First-principles data

SevenNet-l3i5 (machine-learned potential) gives KNaLiVSe4 [I-4] a volume of 28.0 Å³ per atom.
MS0 predicts that Pt2Au [P-3m1] has a volume of 15.3 Å³ per atom.
LAK gives InSb-I (under uniaxial strain of -1% in the [110] direction) a volume of 37.4 Å³ per atom. Experiment gives unstrained InSb (F-43m) a volume of 33.98 Å³/atom (diffraction).
PET-OMat-S (machine-learned potential) predicts that MnZnSi [I4/mmm] has a volume of 13.8 Å³ per atom.